Computed values

compound  symmetry  system  theory  remark  result  observed
TaPSe  Immm, #71  -  SevenNet-0 (machine-learned potential)  -  shear modulus (Hill average) 40.07 GPa; Young's modulus (Hill average) 109.2 GPa; Poisson's ratio (Hill average) 0.363; longitudinal speed of sound in a polycrystal 4.556 km/s; transverse speed of sound in a polycrystal 2.114 km/s; elastic Debye temperature 270.7 K  -
intermetallic Ta<sub>3</sub>Ru  Immm, #71  -  PET-OMat-S (machine-learned potential)  -  energy of formation -0.2 eV per atom  -
intermetallic Ru<sub>4</sub>Ni<sub>2</sub>AlIn<sub>5</sub>  I4/mmm, #139  -  r2SCAN  -  volume 16 Å³ per atom  -
GaAl3N4  R3m  at 4 GPa  evGW0@PBEsol  -  calculated band gap 4.2 eV  Al0.75Ga0.25N (alloy, wurtzite, P63mc): band gap 5.25 eV (film, 300 K, deep-UV photoluminescence)
δ-Sb<sub>2</sub>Te  -  (0001) biaxial strain, ε = +1%  rVV10  -  density of states within about 0.2 eV of the Fermi level 0.053 states/eV per atom; energy relative to the unstrained cell 1.372 meV/atom; mean in-plane stress, positive in tension 0.674 GPa  -
Al<sub>3</sub>InP<sub>2</sub>Sb<sub>2</sub>  P-4m2, #115  -  mBEEF  -  hole mass (harmonic mean over directions) 0.249 m_e  -
Cu<sub>2</sub>ZrTe<sub>3</sub> (copper zirconium telluride)  C2/m, #12  at a pressure of 8 GPa  r2SCAN  -  lowest optical phonon at the zone centre (negative if imaginary) 43.24 cm⁻¹  -
MgNb2O6  Amm2  -  PBEsol  without LO-TO splitting  top optical phonon 971 cm⁻¹  MgNb2O6 (Pbcn): highest zone-centre phonon 906.8 cm⁻¹ (powder, doped, Raman)
La<sub>2</sub>InTe (lanthanum indium telluride)  P4/mmm, #123  -  PBEsol  -  volume 33 Å³ per atom  -
chromium dinitride  P-6m2, #187  -  PET-OMat-S+D3(BJ) (machine-learned potential)  without LO-TO splitting  top optical phonon 1151 cm⁻¹  -
SrMgAu<sub>2</sub>Si<sub>2</sub> (strontium magnesium gold silicide)  P-3m1, #164  -  HSE06  -  lowest optical phonon at the zone centre (negative if imaginary) 59.45 cm⁻¹  -
MgPt2In  I4/mmm  +3% biaxial strain in the (001) plane  HSE06  -  lowest optical phonon at the zone centre (negative if imaginary) 64.99 cm⁻¹  -